When CoSrS₂O₈ [C2/m, No. 12] is calculated with HISS, the mean atomic volume is 13.1 Å³ per atom.
When Ni₈V₃Nb [Immm, No. 71] ((001) biaxial strain, ε = +0.5%) is calculated with DFT-HSE06, the mean atomic volume is 11.7 Å³ per atom.
We ran DFT-HSE06 on Cu2ZnSnS4 [I-42m] and found that its mean atomic volume is 20.2 Å³ per atom. In the lab, Cu2ZnSnS4 (I-4) shows a volume of 20.02 Å³/atom (293 K, diffraction).
When ordered Cd₀.₇₅Zn₀.₂₅O [P-43m, No. 215] ((110) biaxial strain, ε = -1%) is calculated with DFT-r2SCAN, the mean atomic volume is 14.9 Å³ per atom.
We ran PET-MAD-S 1.6 (machine-learned potential) on Al₂Se₅ [I4/m, No. 87] (-2% strain applied along the [100] axis) and found that its mean atomic volume is 24.8 Å³ per atom.
We ran DFT-HSE06 on AgTi [Pmma, No. 51] and found that its mean atomic volume is 17.4 Å³ per atom. As measured, AgTi (P4/mmm) has a volume of 17.17 Å³/atom (diffraction).
We ran DFT-PBEsol on Mo₂TaSiC₄ [P3m1, No. 156] and found that its mean atomic volume is 12.3 Å³ per atom.
We ran DFT-r2SCAN on ScGaAlN3 [I4mm] (+4.5% biaxial strain in the (110) plane) and found that its mean atomic volume is 10.4 Å³ per atom.
We ran DFT-r2SCAN on Ta3AlC2 [P63/mmc] (at 16 GPa) and found that its mean atomic volume is 12.4 Å³ per atom. Experimentally, Ta3AlC2 (P63/mmc) at ambient pressure has a volume of 13.18 Å³/atom (293 K, diffraction).
We ran DFT-r2SCAN on TiAg₂Cs₂Te₄ [C222, No. 21] and found that its mean atomic volume is 36.5 Å³ per atom.
When TaO₂H [R3m, No. 160] is calculated with SCAN+rVV10, the mean atomic volume is 9.6 Å³ per atom.
We ran MACE-MPA-0 (machine-learned potential) on MgPb4S5 [R-3m] and found that its mean atomic volume is 25.3 Å³ per atom.